DFT results

DFT-PBE predicts that neutral Cu in an interstitial position (Cu_i) in ordered PbS0.8Se0.2 in C2/m, #12 (30-atom cell) has a computed width of the largest electronic gap close to EF of 0.282 eV and a computed energy gap between occupied and unoccupied states of 0.000 eV. PW91 predicts that a neutral Pb monovacancy (VPb) in tetragonal PbTiO3 in P4mm, #99 (30-atom cell) has a computed width of the largest electronic gap close to EF of 1.004 eV and a computed energy gap between occupied and unoccupied states of 0.622 eV. DFT-PBEsol predicts that HfSnO4 in P21212 has a low-frequency dielectric constant of 17. r2SCAN+rVV10 predicts that a sheet of TlGaSeTe in P63mc (2 layers) has a density of electronic states g(E) within roughly 0.2 eV on either side of the Fermi level of 0.064 states/eV per atom. DFT-PBEsol predicts that L12 AgPt3 in Pm-3m has a volume per atom of 15 Å3/atom. In the lab, it shows a volume of 14.83 Å³/atom (diffraction). DFT (LDA) gives the (100) surface of As1 In3 P2 in I4/mmm, #139 (3.9 Å film) (remark: doubtful) a work function Φ of 4.8 eV. DFT-PBE gives neutral S on the Se site (SSe) in S3 Se1 W1 Zr1 in P3m1, #156 (24-atom cell) a density of electronic states g(E) within roughly 0.4 eV on either side of the Fermi level of 0.201 states/eV per atom. HSE06@PBE gives the (11-20) surface of B2 N1 P1 in P3m1, #156 (5.8 Å film) a computed lowest direct band-gap energy E_dir of 1.812 eV. SevenNet-l3i5 (machine-learned potential) gives a neutral Sb vacancy (next to 2 Cd, 6 Na and 1 Sr) in Na2SrCdSb2 in Pmc21 (24-atom cell, from the pure elements) a formation enthalpy of 1.3 eV. DFT-r2SCAN predicts that substitutional Sb on the Te site (SbTe) in S3 Sn1 Te1 Ti1 in P3m1, #156 (1 in 4) has a density of electronic states g(E) within roughly 0.4 eV on either side of the Fermi level of 0.202 states/eV per atom. r2SCAN+D3(BJ) gives a sheet of TiS3 in P21/m (3 layers) a computed Eg of 0.5 eV. When bulk TiS3 (P21/m) is measured, the band gap is 1.3 eV. DFT-r2SCAN gives a neutral Cd monovacancy (VCd) in Cd2 S2 Se1 Zn1 in I-4m2, #119 (30-atom cell) a computed width of the largest electronic gap close to EF of 1.254 eV and a computed energy gap between occupied and unoccupied states of 1.254 eV. PBE+D3(BJ) gives Nb1 S1 Se3 W1 in P3m1, #156 a unit cell dimension a of 3.311 Å and a c lattice constant of 12.53 Å. DFT-PBE gives zinc-blende CdS in F-43m a computed width of the largest electronic gap close to EF of 1.031 eV and a computed energy gap between occupied and unoccupied states of 1.031 eV. As measured, CdS (F-43m) has a band gap of 2.53 eV (zincblende, 0 K, direct). DFT-PBE predicts that the (110) surface of double perovskite Ba2ZnMoO6 (11.6 Å film) has an E_vac − E_CBM of 3.5 eV. PBE+D3(BJ) predicts that a two-dimensional structure of Hf1 S2 Se2 Sn1 in P2/m, #10 (1 layer) has a nearest-neighbor distance averaged over all atoms of 2.612 Å, a vertical height h between the lowest and highest atoms of 3.252 Å, a unit cell dimension a of 3.687 Å and a unit-cell parameter b of 6.536 Å.